[HSE06] orthorhombic CuSbTeS (Pnma): energy of formation = -0.2 eV/atom
[r²SCAN+rVV10] GaAlSb2 (I-42d): volume = 29 Å³/atom
[Boltzmann equation in the hybrid HSE06] tetragonal Ag2CuTaS4 (P-42m), temperature: 300: mean lattice thermal conductivity at 300 K by the Boltzmann equation in HSE06 = 2.88 W/(m K), lattice thermal conductivity in HSE06 at 300 K in the worst direction = 2.55 W/(m K), ratio of the lattice thermal conductivity in HSE06 at 300 K in the best direction to that in the worst = 1.4, mean width of the phonons, as a share of their frequency, in HSE06 at 300 K = 4.4 %, share of the lattice thermal conductivity that is tunnelling between modes at 300 K by the Boltzmann equation in HSE06 = 2.54 %
[r²SCAN+rVV10] famatinite In0.25Ga0.75As: net moment = 0.0 μB/atom
[r2SCAN] MgHgZn2S4 (I-42m), (102) surface: surface energy = 0.5 J/m2
[r2SCAN] tetragonal Fe8Co3Pt (I4/mmm): largest atomic moment = 3.09 μB, magnetisation = 2.32 T, size of the spin polarisation at Fermi level = 11 %, lead of parallel spins over the best other order = 83 meV per magnetic atom
[phonons at Γ and the response to a field (r²SCAN)] monoclinic Cu2ZnSiSe2S2 (C2): static permittivity, as AMSET was given it = 9.8, polar phonon's effective energy = 32 meV
[r²SCAN+rVV10] tetragonal Zn4In2Te5 (I41/amd): density = 5.60 g/cm³, energy above competing phases = 62 meV/atom, cohesive energy = 2.64 eV/atom, states at Fermi level = 0.16 per eV per atom
[r2SCAN] triclinic ordered Cd0.5Zn0.5GeAs0.5P1.5 (P1): energy of formation = -0.2 eV/atom
[r2SCAN] tetragonal HgSn2Ge4SiAs2 (I-4m2): volume = 26 Å³/atom
[PBEsol] rock-salt yttrium monotelluride: bulk modulus = 69 GPa; vs lab value: bulk modulus 67 GPa (powder, high-pressure energy-dispersive XRD)
[r2SCAN] rhombohedral Mg2Cu2Be15 (R-3m): net moment = 0.0 μB/atom
[HSE06] CsAu3S2 (P-3m1): theoretical least direct gap = 3.05 eV
[r²SCAN+rVV10] tetragonal Ag3Br(001) surface (I4/mmm): work function = 5.6 eV
[r2SCAN] monoclinic NaCuAl2Te4 (C2/m): electronic permittivity by r2SCAN = 6.15
[HSE06] HfZrN2 (R-3m): theoretical band gap = 0.0 eV
[r²SCAN+U] orthorhombic SrCuPt2O6 (Cmmm): largest atomic moment = 0.59 μB, magnetisation = 0.00 T, lead of parallel spins over the best other order = -5 meV per magnetic atom
[r²SCAN+rVV10] trigonal Mg2BeTeSe2 (P3m1): volume = 25 Å³/atom
[r²SCAN, harmonic] orthorhombic MgTiSb2O8 (Cmmm): lowest optical phonon at Γ (negative if imaginary) by r2SCAN = 139 cm⁻¹, highest phonon at Γ without the LO shift by r2SCAN = 802 cm⁻¹, lowest phonon among the waves that double the cell (negative if imaginary) by r2SCAN = 94 cm⁻¹, most imaginary phonon (negative, or 0 if there is none) by r2SCAN = 0 cm⁻¹, top of the phonon spectrum by r2SCAN = 846 cm⁻¹, mean phonon frequency by r2SCAN = 409 cm⁻¹
[r²SCAN+rVV10] Sr3NdGe4O12 (Ia-3) (remark: 4f moments left out): net moment = 0.0 μB/atom
[DD-r²SCANH with spin-orbit coupling] chalcopyrite cadmium tin phosphide: excess of the least direct gap over the band gap by DD-r2SCANH = 0.00 eV
[G0W0 with spin-orbit coupling] tetragonal GaBP2 (P-4m2): theoretical band gap = 1.4 eV
[r2SCAN] monoclinic CaPb3Dy2Ta2O12 (Pc) (remark: 4f moments left out): net moment = 0.0 μB/atom
[AMSET without the carriers' screening of phonons (r²SCAN's bands fitted to HSE06's, with spin-orbit coupling)] rhombohedral PbSb2Te4 (R-3m), temperature: 600, bands: hse06, carriers: holes, doping: 19: share of polar phonons in the pure crystal's scattering of holes at 600 K = 86 %, rate at which polar phonons scatter holes in the pure crystal at 600 K = 75.1 per ps, Seebeck coefficient with 10¹⁹ holes per cm³ at 600 K by AMSET = 250 μV/K